| Compound | Symmetry | measured | Theory | Bulk modulus [GPa] |
|---|---|---|---|---|
| β-K2SO4-type Ba2SiO4 | - | - | DFT (r2SCAN) | 80 |
| 12R-Cs2NaAlF6 | - | - | DFT (r2SCAN) | 41 |
| intermetallic Mn2GaAl | Pmmm, #47 | - | DFT (r2SCAN) | 101 |
| Sr2IrO4 (strontium iridium oxide) | I4/mmm, #139 | Sr2IrO4 (I41/acd): bulk modulus 162 GPa (20 K, synchrotron powder XRD in a diamond anvil cell with helium) | DFT (r2SCAN) | 149 |
| intermetallic BaAg2Au3 | Cmcm, #63 | - | DFT (r2SCAN) | 61 |
| Pd48GeP15 | Cm, #8 | - | DFT (r2SCAN) | 153 |
| Sc3Ni2Ga9 | Immm | - | r²SCAN+rVV10 | 101 |
| Ta2NiGe (tantalum nickel germanide) | P21/m, #11 | - | DFT (r2SCAN) | 219 |
| intermetallic NdZrIr | Pnma, #62 | - | DFT (r2SCAN) | 96 |
| IrTe2 (iridium telluride) | C2/m, #12 | IrTe2 (P-3m1): bulk modulus 126 GPa | r²SCAN+rVV10 | 101 |
| ErCrF6 (erbium chromium fluoride) | Fm-3m, #225 | - | r²SCAN+U | 102 |
| AgCd2AlTe4 (silver cadmium aluminum telluride) | I-4, #82 | - | r²SCAN+rVV10 | 46 |
| LaPdP (lanthanum palladium phosphide) | P63/mmc, #194 | - | DFT (r2SCAN) | 109 |
| W5Si3 | I4/mcm | - | DFT-PBEsol | 285 |
| Ni3Se8 | R-3 | - | DFT-PBEsol | 73 |
| Dy3Se2 | R-3m | - | r²SCAN+rVV10 | 72 |
| Y3Ga3Si (yttrium gallium silicide) | Imm2, #44 | - | DFT (r2SCAN) | 81 |
| Ti3CO2 | Fddd | - | DFT (r2SCAN) | 230 |
| Rb2LiVO4 (rubidium lithium vanadium oxide) | Cmc21, #36 | - | DFT (r2SCAN) | 38 |
| Mn2Co3Si (manganese cobalt silicide) | P63/mmc, #194 | - | DFT (r2SCAN) | 165 |
| Na6MgTi3Si2O8(PO4)4 | P1, #1 | - | DFT (r2SCAN) | 99 |
| Pd2Sb | Cmc21 | - | r²SCAN+rVV10 | 146 |
| Cu5O2(PO4)2 | P-1, #2 | - | r²SCAN+U+rVV10 | 96 |
| Bi7Zn16InV8O48 | P1, #1 | - | DFT (r2SCAN) | 87 |
| intermetallic Hf2TcFe3 | P63/mmc, #194 | - | DFT (r2SCAN) | 174 |
| Cu2Hg3S4 | C2/c | - | r²SCAN+rVV10 | 49 |
| intermetallic Zr2IrZn | Fm-3m, #225 | - | DFT (r2SCAN) | 156 |
| intermetallic Ta7Cr | R-3m, #166 | - | DFT (r2SCAN) | 185 |
| intermetallic CaAcTl2 | Fm-3m, #225 | - | DFT (r2SCAN) | 41 |
| RhPS | P213, #198 | - | r²SCAN+rVV10 | 179 |
| intermetallic TiMo4 | R-3m, #166 | - | DFT (r2SCAN) | 239 |
| NaYZnWO6 | P21, #4 | - | DFT (r2SCAN) | 142 |